First-principles data

With DFT-PBEsol, we obtain for SrAl5Ga (space group P4mm) a formation energy per atom of -0.10 eV per atom.

With vdW-DF-C09, we obtain for HfNi8 (space group I4/mmm) (remark: doubtful: it includes the strain energy of another functional's geometry) a formation energy per atom of -0.21 eV per atom.

With PET-OMAD-S (machine-learned potential), we obtain for V5Mo4Rh (space group P4/mmm) a formation energy per atom of -0.18 eV per atom.

Calculations on PbSe (lead(II) selenide) (space group P6_3/mmc) with optB86b-vdW (remark: doubtful: it includes the strain energy of another functional's geometry) yield a formation energy per atom of -0.53 eV per atom. In experiments on PbSe (Fm-3m), the formation enthalpy is -99.997 kJ/mol.

Calculations on W2Si (space group Fddd) with r²SCAN+SOC (remark: doubtful: it includes the strain energy of another functional's geometry) yield a formation energy per atom of -0.14 eV per atom.

Calculations on Co2Ag3Cu (space group P3m1) with SevenNet-0 (machine-learned potential) yield a formation energy per atom of 0.30 eV per atom.

With r²SCAN+D3(BJ), we obtain for a sheet of PdSnSe4 (space group P2/m) (1L nanosheet) a formation energy per atom of -0.28 eV per atom.

Calculations on Lu4SnGeTe2 (space group I-4) with hybrid DFT (HSE06) yield a formation energy per atom of -0.64 eV per atom.

With DFT (r2SCAN), we obtain for Li3TiCo8Si4 (space group Pm-3m) (remark: doubtful: it includes the strain energy of another functional's geometry) a formation energy per atom of -0.44 eV per atom.

Calculations on a sheet of Ni2SnTe2 (space group P6_3/mmc) (1L nanosheet) with DFT (LDA) yield a formation energy per atom of -0.10 eV per atom.

With DFT-PBEsol, we obtain for Ti2NbCo4Ge4 (space group Immm) a formation energy per atom of -0.52 eV per atom.

Calculations on PtPd2Ag3 (space group P-3m1) with DFT-PBEsol yield a formation energy per atom of -0.01 eV per atom.

Calculations on V3Ru4Zn (space group R-3m) with DFT-PBEsol yield a formation energy per atom of -0.30 eV per atom.

With DFT (LDA), we obtain for AlGaGe4Sb2 (space group I-4) a formation energy per atom of 0.04 eV per atom.

Calculations on Y2Pt6Si (space group C2/m) with OFR2 (remark: doubtful: it includes the strain energy of another functional's geometry) yield a formation energy per atom of -1.09 eV per atom.

Calculations on MnPd2Ga (space group I4/mmm) with DFT (r2SCAN) yield a formation energy per atom of -0.60 eV per atom. In the lab, MnPd2Ga (L21, Fm-3m) shows a formation enthalpy of -218 kJ/mol.

With r²SCAN+SOC, we obtain for Ta4Mo3 (space group P6/mmm) a formation energy per atom of -0.02 eV per atom.

Calculations on TaMnRuGa (space group F-43m) with DFT-PBEsol yield a formation energy per atom of -0.34 eV per atom.

With DFT (LDA), we obtain for Bi8Te3 (space group R-3m) (remark: doubtful: it includes the strain energy of another functional's geometry) a formation energy per atom of -0.06 eV per atom.

With r²SCAN+rVV10, we obtain for BaZrO3 (BZO) (space group R-3) (remark: doubtful: it includes the strain energy of another functional's geometry) a formation energy per atom of -3.58 eV per atom. When BaZrO3 (Pm-3m) is measured, the formation enthalpy is -3.67 eV/atom (298 K).

With DFT-PBEsol, we obtain for Cs2NaLiGe2F12 (space group C2) a formation energy per atom of -2.77 eV per atom.

Calculations on RuCo6 (space group R-3m) with PET-OMat-S (machine-learned potential) yield a formation energy per atom of 0.10 eV per atom.

With DFT-PBEsol, we obtain for In2AlNP2 (space group Imm2) a formation energy per atom of -0.23 eV per atom.

With DFT (LDA), we obtain for Co2Si (space group Pnma) (remark: doubtful: it includes the strain energy of another functional's geometry) a formation energy per atom of -0.59 eV per atom. In the lab, it shows a formation enthalpy of -123 kJ/mol (powder, 298 K, Knudsen effusion mass spectrometry).

With DFT (r2SCAN), we obtain for a sheet of HfTiSSe3 (space group Pm) (1L nanosheet) (remark: doubtful: it includes the strain energy of another functional's geometry) a formation energy per atom of -1.45 eV per atom.

With hybrid DFT (HSE06), we obtain for Hf6Zr2C4N (space group C2/m) a formation energy per atom of -1.01 eV per atom.

Calculations on SrPdP (space group I4_1md) with MS1 (remark: doubtful: it includes the strain energy of another functional's geometry) yield a formation energy per atom of -0.98 eV per atom.

With mBEEF, we obtain for KLiHgF6 (space group P312) (remark: doubtful: it includes the strain energy of another functional's geometry) a formation energy per atom of -1.90 eV per atom.

Calculations on Cs2Sr2STe2 (space group C2/m) with PET-MAD-S 1.6 (machine-learned potential) yield a formation energy per atom of -1.68 eV per atom.

Calculations on Ag2Sn3Se8 (space group C2/m) with r²SCAN+rVV10 yield a formation energy per atom of -0.25 eV per atom.

With BEEF-vdW, we obtain for Zr3Ir2NiZnAl2 (space group Amm2) (remark: doubtful: it includes the strain energy of another functional's geometry) a formation energy per atom of -0.75 eV per atom.

With DFT-PBEsol, we obtain for Hf5N4 (space group R-3m) a formation energy per atom of -1.67 eV per atom.